| Formula | Space group | System | experimental value | Theory | Result |
|---|---|---|---|---|---|
| MnGe | P6/mmm | - | MnGe (P213): ordered moment 1.81 μB (for Mn, in a model of a helix of constant moment, at 1.8 K, by neutron diffraction, on a powder) | HISS | density of electronic states g(E) within roughly 0.2 eV on either side of the Fermi level 0.277 states/eV per atom; spin polarisation of the electronic states near the Fermi level 7.34 %; maximum site-projected spin moment 4.284 Bohr magnetons |
| CuAl2-type diiron boride | - | 8 GPa | Fe2B (tetragonal CuAl2-type, I4/mcm) at ambient pressure: ordered moment 1.9 μB (for Fe) | r2SCAN+SOC | density of electronic states g(E) within roughly 0.2 eV on either side of the Fermi level 0.478 states/eV per atom; maximum site-projected spin moment 2.389 Bohr magnetons; maximum absolute local orbital moment 0.053 Bohr magnetons |
| MoV₂ | I4/mmm, no. 139 | - | - | vdW-DF-cx | density of electronic states g(E) within roughly 0.2 eV on either side of the Fermi level 1.187 states/eV per atom; average Fermi velocity 3.992 10⁵ m/s |
| PtZrSe₂Te₂ | P3m1, no. 156 | - | - | DFT (LDA) | density of electronic states g(E) within roughly 0.2 eV on either side of the Fermi level 0.251 states/eV per atom |